Cu3Nb2O8 (#2)
functional: PBE0
remark: not the ground state; doubtful
calculated widest gap in the density of states around EF: 3.680 eV
experiment: Cu3Nb2O8 (P-1): band gap = 2.5 eV (film, 145 nm, 295 K, UV-vis absorption edge)

(100)-oriented RuCo2CuAl4 surface (#139), d_slab = 9.8 Å
functional: r2SCAN+rVV10
specific surface energy: 2.33 J m⁻²

vysotskite (PdS) (P42/m), Cd substituting for Pd (site 2 of 3), 1 in 16
functional: r2SCAN+rVV10
substitution energy: 0.09 eV

Ca2IrPd3Ga4 (C222), Cd substituting for Ga (site 1 of 3), 1 in 12
functional: HSE
substitution energy: 0.60 eV

Ba6Ga5N (#167), Sn-for-Ga substitution (Sn_{Ga}) (4-fold site), sublattice concentration 1/10
functional: r2SCAN-L
remark: doubtful: the average over energy may be far from the value at the Fermi level itself, and can even change the other way
electronic DOS in a window of about ±0.4 eV centered on the Fermi energy: 0.470 states/eV per atom

(010)-oriented ordered BaSn0.5Ge0.5 surface (#38), d_slab = 5.2 Å
functional: MGGAC
EA: 1.64 eV

CoSnF6 (#148), Cu-for-Co substitution (Cu_{Co}), sublattice concentration 1/4
functional: r²SCAN
total magnetization of the cell: 10 μ_B
largest atomic spin magnetic moment: 2.743 μ_B

ThIn2PbTe4 (#10), I-for-Te substitution (I_{Te}) (next to 3 In, 2 Pb and 1 Th), sublattice concentration 1/16
functional: r2SCAN+rVV10
remark: doubtful: the moment doesn't fit the electron count, so bands are partly filled on this k-mesh
total magnetization of the cell: 0.833 μ_B
largest atomic spin magnetic moment: 0.163 μ_B

beta-MoGe2 (#139), Cd-for-Ge substitution (Cd_{Ge}), sublattice concentration 1/18
functional: OFR2
electronic DOS in a window of about ±0.4 eV centered on the Fermi energy: 0.332 states/eV per atom

MgRhSb (F-43m), Ca substituting for Mg, 1 in 8
functional: PET-MAD-S 1.6 (machine-learned potential)
substitution energy: -0.23 eV

(11-20)-oriented CaPtAs surface (#187), d_slab = 4.2 Å
functional: DFT-LDA
remark: doubtful: it includes the strain energy of another functional's geometry
specific surface energy: 1.04 J m⁻²

(100)-oriented LaPdAgSn2 surface (#129), d_slab = 9.1 Å
functional: HSE
electronic DOS in a window of about ±0.2 eV centered on the Fermi energy: 0.545 states/eV per atom

TiSi2NbC4 (#156), neutral antisite Nb on the Ti sublattice (Nb_{Ti}), relative to the pure elements, supercell of 32 atoms
functional: HSE
remark: doubtful: it includes the strain energy of another functional's geometry
formation enthalpy: 1.05 eV

ordered HfSe1.75Te0.25 (#156), neutral Se monovacancy (V_{Se}) (site 7 of 7), 36-atom simulation cell
functional: rVV10
electronic DOS in a window of about ±0.4 eV centered on the Fermi energy: 0.345 states/eV per atom

(110)-oriented Mg4Ag5Bi surface (#123), d_slab = 4.8 Å
functional: HSE
remark: doubtful
electronic DOS in a window of about ±0.2 eV centered on the Fermi energy: 0.346 states/eV per atom

ScCrO4 (#63), Mo-for-Cr substitution (Mo_{Cr}), sublattice concentration 1/6
functional: r²SCAN
cell parameter a: 5.678 Å
unit cell dimension b: 8.400 Å
c-axis lattice parameter: 6.547 Å
⟨d⟩ from the doped site to its 4 NNs: 1.767 Å
lattice volume change on a per-atom basis: 0.697 %